Calculated properties

Within r2SCAN, Lu5Ge3 (P6_3/mcm, #193) is found to have a formation energy of -0.9 eV per atom. When it is measured, the formation enthalpy is -744.8 kJ/mol (298.15 K). hexagonal VB2 was studied in PET-OMATPES (a learned potential that was trained on r2SCAN), at its own relaxed structure and not DFT's, where its formation energy equals -0.8 eV per atom. Experimentally, it has a formation enthalpy of -0.70394 eV/atom (298 K). Mn5Si3O12 garnet was studied in BEEF-vdW, where its spin moment of Mn equals 4.36 μB. Within r2SCAN+D4, Ba2GaSe4 (P21/c) is found to have a formation energy of -1.7 eV per atom. HoAu3 (Pmmn, #59) was studied in rev-vdW-DF2, where its formation energy equals -0.8 eV per atom. K2AgIn3Se6 (C2/c, #15) (geometry from r2SCAN plus rVV10 nonlocal correlation) was studied in PBEsol-1/2, where its computed band gap equals 2.3 eV. B2 ScPd was studied in rVV10, where its volume equals 18 Å³ per atom. In experiments on ScPd (Pm-3m), the volume is 17.69 Å³/atom (diffraction). CuCrO2 (R-3m) was studied in HSEsol, where its highest phonon at Γ with LO-TO splitting equals 799 cm⁻¹. NaCl-type LiBr was studied in BEEF-vdW, where its volume equals 21 Å³ per atom. Experiment gives LiBr (Fm-3m) a volume of 20.81 Å³/atom (diffraction). Within HSEsol, spinel HgCr2S4 (remark: the highest polar mode's) is found to have a TO phonon at Γ of 380 cm⁻¹. Ruddlesden–Popper Sr3Ti2O7 (I4/mmm) was studied in LDA, where its formation energy equals -3.5 eV per atom. Within r2SCANh, orthorhombic KCN (Pmmn, #59) is found to have a bulk modulus of 18 GPa. Measurements on KCN (cubic, Fm-3m) find a bulk modulus of 14.3 GPa (single crystal, 298 K, derived from single-crystal elastic constants). Within PBEsol, Y3Ga5O12 (Ia-3d, #230) is found to have a formation energy of -2.6 eV per atom. Within revTPSS, chalcopyrite ZnGeAs2 is found to have a lattice constant a of 5.677 Å and a lattice constant c of 11.207 Å. Experiment gives it a = 5.672, c = 11.153 Å (chalcopyrite, 298 K). pyrochlore Nd2Zr2O7 was studied in BEEF-vdW, where its longitudinal speed of sound equals 6.65 km/s, its transverse speed of sound equals 3.75 km/s and its Debye temperature equals 512 K. As measured, Nd2Zr2O7 (Fd-3m) has a Debye temperature of 514 K (pyrochlore, powder, calorimetric, heat capacity). Pd3Pb (Pm-3m, #221) was studied in rev-vdW-DF2, where its volume equals 17 Å³ per atom. In the lab, Pd3Pb (Pm-3m) shows a volume of 16.16 Å³/atom (diffraction). Within PBE, filled skutterudite CeFe4P12 is found to have a volume of 14 Å³ per atom. Within B3LYP, 1T-HfTe2 (P-3m1) (remark: it relaxed far from the starting structure) is found to have a computed band gap of 1.0 eV. NaCl-type SrO was studied in B3LYP, where its elastic constant C33 equals 164 GPa, its elastic constant C44 equals 58.2 GPa and its elastic constant C66 equals 58.2 GPa. When it is measured, the C44 is 55.6 GPa (rocksalt). C14 ScMn2 (P63/mmc) was studied in r2SCAN+D4, where its net magnetic moment equals 0.0 μB per atom. Within BEEF-vdW, MnPS3 (C2/m, #12) is found to have a spin moment of Mn of 4.31 μB. In the lab, MnPS3 (C2/m) shows an ordered moment of 4.43 μB (for Mn, by neutron diffraction). Within PBE+D3, FeO (Fm-3m, #225) (remark: in its own antiferromagnetic order) is found to have a net magnetic moment of 0.0 μB per atom. Cs2NaBiCl6 (Fm-3m) was studied in AM05, where its volume equals 33 Å³ per atom. In experiments on it, the volume is 31.87 Å³/atom (298 K, diffraction). tetragonal WSi2 (I4/mmm) was studied in r2SCAN-L, where its volume equals 14 Å³ per atom. In the lab, WSi2 (I4/mmm) shows a volume of 13.48 Å³/atom (diffraction).